Computed values

Si<sub>7</sub>C (I-42m, no. 121), at 2.5 GPa by sX-LDA => theoretical band gap 0.62 eV
intermetallic Cu<sub>2</sub>IrAg (Pmmm, no. 47), on the lattice of Ru2IrAg by DFT-r2SCAN => theoretical band gap 0.00 eV
nickel zinc antimonide (Ni<sub>2</sub>ZnSb) (Fm-3m, no. 225) by DFT (LDA) => theoretical band gap 0.00 eV
Ca4Cd4Si3Ge (I4mm) by DFT-HSE06 => theoretical band gap 0.00 eV
ordered Sn<sub>0.5</sub>Si<sub>0.5</sub>O<sub>2</sub> (Cmmm, no. 65), +1% biaxial strain in the (010) plane by DFT-r2SCAN => theoretical band gap 2.73 eV
ordered Sn<sub>0.25</sub>Si<sub>0.75</sub> (P-4m2, no. 115) by DFT (LDA) (remark: doubtful: the gap is so narrow that the bands may be crossed or inverted) => theoretical band gap 0.09 eV
Mg3CdTe4 (P-43m), at 1 GPa by PBEsol+D3 => theoretical band gap 1.83 eV; vs lab value: Mg3CdTe4 (alloy, F-43m): band gap = 2.8 eV (film)
Ag<sub>2</sub>HgSnSTe<sub>3</sub> (Cm, no. 8), at 2 GPa by DFT-HSE06 => theoretical band gap 0.64 eV
Li2ScTlS2Se2 (P1), -2.25% uniaxial strain along [010], other dimensions held by GW (G₀W₀@r2SCAN) => theoretical band gap 3.05 eV
strontium gallium telluride (SrGa<sub>2</sub>Te<sub>4</sub>) (I422, no. 97) by r2SCAN+D3(BJ) => theoretical band gap 0.60 eV; vs lab value: SrGa2Te4 (I4/mcm): band gap = 0.93 eV (powder, 295 K, diffuse reflectance)
rubidium mercury aluminum fluoride (RbHgAlF<sub>6</sub>) (P312, no. 149) by DFT-HSE06 => theoretical band gap 5.28 eV
HfZr<sub>2</sub>Se<sub>3</sub>Te<sub>3</sub> (P31m, no. 157) by DFT-r2SCAN => theoretical band gap 0.00 eV